{"formula": "triclinic VCl3 (vanadium(III) chloride)", "sg": "#2", "case": "bands: r2scan, kelvin: 600", "xc": "r2SCAN+DMFT on the frontier bands at 600 K, paramagnetic", "Eg from paramagnetic frontier-band DMFT [eV]": 2.8, "screened local moment along a single axis in paramagnetic frontier-band DMFT [μ_B]": 2, "instantaneous m_loc along one axis (DMFT, frontier bands) [μ_B]": 2, "experimental value": "VCl3 (R-3): band gap = 2.08 eV (film, 1 layer, 4.3 K, scanning tunnelling spectroscopy)"}
{"formula": "orthorhombic sodium tantalum sulfide NaTa2S4", "sg": "#25", "xc": "r2SCAN meta-GGA", "atomic volume [A^3/atom]": 20}
{"formula": "orthorhombic sodium iron sulfide Na3Fe2S4", "sg": "#23", "xc": "r2SCAN meta-GGA", "maximum atomic magnetic moment μ_max [μ_B]": 3.42, "magnetic polarization J [T]": 0.00, "min(E_non-FM) − EFM [meV per magnetic atom]": -197}
{"formula": "monoclinic Na3ScO2(N3)2", "sg": "#12", "xc": "r2SCAN meta-GGA", "crystallographic density Dx [g/cm³]": 2.63, "E_compound − E_competing phases [meV per atom]": 36, "atomization energy per atom [eV atom⁻¹]": 4.56}
{"formula": "tetragonal Sr2Mn2ZnAs2O2", "sg": "#139", "xc": "r2SCAN meta-GGA", "formation energy [eV atom⁻¹]": -1.6}
{"formula": "spinel CoFe2O4", "sg": "Fd-3m", "xc": "r2SCAN meta-GGA", "maximum atomic magnetic moment μ_max [μ_B]": 3.86, "magnetic polarization J [T]": 1.08, "magnitude of the spin polarisation of the Fermi-level density of states [%]": 10, "min(E_non-FM) − EFM [meV per magnetic atom]": -145, "experimental value": "saturation magnetisation = 0.493 T (spinel)"}
{"formula": "rhombohedral magnesium palladium bromide MgPdBr6", "sg": "#146", "xc": "r2SCAN+rVV10", "atomic volume [A^3/atom]": 27}
{"formula": "tetragonal V-Ni-Pt compound V3Ni5Pt4", "sg": "#139", "xc": "r2SCAN meta-GGA", "maximum atomic magnetic moment μ_max [μ_B]": 1.19, "magnetic polarization J [T]": 0.00, "magnitude of the spin polarisation of the Fermi-level density of states [%]": 0.0, "min(E_non-FM) − EFM [meV per magnetic atom]": -37}
{"formula": "orthorhombic cesium molybdenum selenide CsMoSe2", "sg": "#71", "xc": "r2SCAN meta-GGA", "atomic volume [A^3/atom]": 34}
{"formula": "orthorhombic uranium rhodium germanide URhGe2", "sg": "#71", "xc": "r2SCAN meta-GGA", "magnetic moment per atom [Bohr magnetons per atom]": 0.0, "experimental value": "saturation moment per atom = 0.192 μB (single crystal, 2 K, SQUID magnetometry)"}
{"formula": "hexagonal gadolinium tantalum nitride GdTaN2", "sg": "#194", "xc": "r2SCAN meta-GGA", "atomic volume [A^3/atom]": 12}
{"formula": "Ba4Al5Te11I", "sg": "I-4", "xc": "HSEsol", "magnetic moment per atom [Bohr magnetons per atom]": 0.0}
{"formula": "LiFeAs", "sg": "P4/nmm", "xc": "DFT (PBE)", "maximum atomic magnetic moment μ_max [μ_B]": 1.54, "magnetic polarization J [T]": 0.00, "magnitude of the spin polarisation of the Fermi-level density of states [%]": 0.0, "min(E_non-FM) − EFM [meV per magnetic atom]": -65}
{"formula": "Rb3Ac2Ta3O12", "sg": "R3", "xc": "HSE06 hybrid DFT", "atomic volume [A^3/atom]": 15}
{"formula": "monoclinic sodium palladium aluminum oxide NaPd2AlO6", "sg": "#8", "xc": "r2SCAN+rVV10", "magnetic moment per atom [Bohr magnetons per atom]": 0.0}
{"formula": "monoclinic barium gadolinium bismuth oxide Ba2GdBiO6", "sg": "#12", "xc": "DFT (PBE)", "maximum atomic magnetic moment μ_max [μ_B]": 6.76, "magnetic polarization J [T]": 0.00, "min(E_non-FM) − EFM [meV per magnetic atom]": -1}
{"formula": "tetragonal barium lanthanum sulfide BaLa2S4", "sg": "#122", "xc": "HSE06 hybrid DFT", "calculated Eg [eV]": 3.0}
{"formula": "cubic sodium thallium indium fluoride NaTl2InF6", "sg": "#225", "xc": "HSE06 hybrid DFT", "calculated smallest valence-to-conduction band separation at the same k-point [eV]": 5.60, "crystallographic density Dx [g/cm³]": 6.51, "E_compound − E_competing phases [meV per atom]": -19}
{"formula": "triclinic ordered Ba0.5Ca0.5PS3", "sg": "#2", "xc": "DFT (PBE)", "calculated Eg [eV]": 3.0}
{"formula": "orthorhombic thorium technetium boride ThTcB4", "sg": "#65", "xc": "r2SCAN meta-GGA", "bulk modulus K [GPa]": 235}
{"formula": "diaspore (aluminum oxyhydroxide)", "sg": "#62", "xc": "r2SCAN meta-GGA", "atomic volume [A^3/atom]": 7, "experimental value": "volume = 7.37 Å³/atom (diffraction)"}
{"formula": "Pd2Al2Si", "sg": "P-3m1", "case": "(10-10) surface", "xc": "r2SCAN meta-GGA", "surface energy per unit area [J m-2]": 1.2}
{"formula": "Cs2KTl2F5", "sg": "P42/m", "xc": "r2SCAN meta-GGA", "magnetic moment per atom [Bohr magnetons per atom]": 0.0}
{"formula": "tetragonal hafnium osmium chloride Hf2OsCl2", "sg": "#139", "case": "ISPIN = 1", "xc": "r2SCAN+rVV10", "crystallographic density Dx [g/cm³]": 10.75, "atomization energy per atom [eV atom⁻¹]": 6.06, "Fermi-level density of states [per eV per atom]": 0.80}
{"formula": "tetragonal FeI2 (iron(II) iodide)", "sg": "#137", "xc": "r2SCAN+rVV10", "atomic volume [A^3/atom]": 36}
{"formula": "orthorhombic chromium vanadium tungsten oxide CrVW2O8", "sg": "#65", "xc": "r2SCAN+U", "magnetic moment per atom [Bohr magnetons per atom]": 0.6}
{"formula": "SrLu2Al2O7", "sg": "Cmcm", "xc": "r2SCANh", "magnetic moment per atom [Bohr magnetons per atom]": 0.0}
{"formula": "MnF2·2H2O", "sg": "Imm2", "xc": "r2SCAN+rVV10", "maximum atomic magnetic moment μ_max [μ_B]": 4.13, "magnetic polarization J [T]": 0.00, "min(E_non-FM) − EFM [meV per magnetic atom]": -32}
{"formula": "3R-tantalum carbosulfide", "xc": "r2SCAN+D3", "formation energy [eV atom⁻¹]": -1.1}
{"formula": "rhombohedral sodium uranium nitride NaUN2", "sg": "#166", "xc": "HSE06 hybrid DFT", "calculated Eg [eV]": 2.6}
{"formula": "Li4BeTeI4", "sg": "P3m1", "xc": "r2SCAN meta-GGA", "magnetic moment per atom [Bohr magnetons per atom]": 0.0}
{"formula": "monoclinic NiMnO2(OH)2", "sg": "#4", "xc": "r2SCAN+U", "formation energy [eV atom⁻¹]": -1.4}